Computed values

## BaLaY3Si3O13 (space group #2)
DFT-HSE06 results
computed energy gap: 6.5 eV

## CaHf3C2N2 (space group R-3m)
DFT-HSE06 results
computed energy gap: 0.0 eV

## BeB2CN4 (space group Pmn21)
DFT-HSE06 results
computed energy gap: 6.8 eV

## MoO3 (space group #13), start: r²SCAN
GW (G₀W₀@r²SCAN) results
computed energy gap: 3.4 eV
lab value: MoO3 (α): band gap 3.0 eV (approximate, reported values vary from 2.7 to 3.2 eV)

## LiTiIrSi (space group #216)
DFT-HSE06 results
computed energy gap: 1.8 eV

## LaYSn2O7 (space group #74)
DFT-HSE06 results
computed energy gap: 4.5 eV

## BF3 (space group #2)
HSE06+D3 results
computed energy gap: 10.6 eV

## sulvanite Cu3NbTe4
r²SCANh results
computed energy gap: 1.6 eV

## BaNb2O6 (space group #55)
DFT-HSE06 results
computed energy gap: 4.1 eV
lab value: BaNb2O6 (C2221): band gap 3.84 eV (powder, diffuse reflectance)

## Ruddlesden-Popper Sr3Mn2O7
DFT-r2SCAN results
computed energy gap: 1.1 eV

## CuGa3P2S2 (space group #6)
DFT-HSE06 results
computed energy gap: 1.1 eV

## In2Se3 (space group #7)
DFT-r2SCAN results
computed energy gap: 1.3 eV
lab value: In2Se3 (phase not stated): band gap 1.3 eV

## OsO3 (space group Pm-3m)
DFT-r2SCAN results
computed energy gap: 0.0 eV

## Rb3As4OBr4Cl2F7 (space group #1)
DFT-r2SCAN results
computed energy gap: 4.0 eV

## La4YbSi3O13 (space group P63)
DFT-HSE06 results
computed energy gap: 2.4 eV

## CaAu2O6 (space group #162)
DFT-r2SCAN results
computed energy gap: 1.5 eV

## CoSbSe (space group Pca21)
DFT-HSE06 results
computed energy gap: 1.2 eV

## half-Heusler LiAlGe, start: HSE06
GW (G₀W₀@HSE06) results
computed energy gap: 0.8 eV

## Mg4TiO5 (space group P2/c)
r²SCAN+U results
computed energy gap: 0.5 eV

## Al2Si7C7N2 (space group Pmn21)
DD-r²SCANH results
computed energy gap: 2.7 eV

## zinc-blende CdO
DFT-HSE06 results
computed energy gap: 1.0 eV
lab value: CdO (Fm-3m): optical gap 2.1 eV (mostly optical gaps, may exceed electronic gap)

## NaZnMoO4(OH) (space group #62)
r²SCAN+rVV10 results
computed energy gap: 3.3 eV

## ZrTiNb2O6N2 (space group #2)
DD-RSH-CAM with spin-orbit coupling results
computed energy gap: 3.9 eV

## BaMgI4 (space group #62)
DFT-HSE06 results
computed energy gap: 4.4 eV

## Y3BO (space group #12)
DFT-PBEsol results
computed energy gap: 0.0 eV

## AgCuO2 (space group #88)
r²SCAN+U results
computed energy gap: 0.1 eV

## Ra2LuTaO6 (space group #225)
PBE0 results
computed energy gap: 5.9 eV

## LiVS2 (space group #157)
DFT-HSE06 results
computed energy gap: 1.1 eV

## BaTiF6 (space group R-3m)
r²SCAN+rVV10 results
computed energy gap: 5.0 eV

## ZnBe4Se5 (space group #160)
DFT-r2SCAN results
computed energy gap: 2.4 eV

## Cd2Ge2AsP3 (space group #17)
DFT-r2SCAN results
computed energy gap: 0.9 eV

## MgAl4HfN6 (space group Cm)
DFT-HSE06 results
computed energy gap: 4.9 eV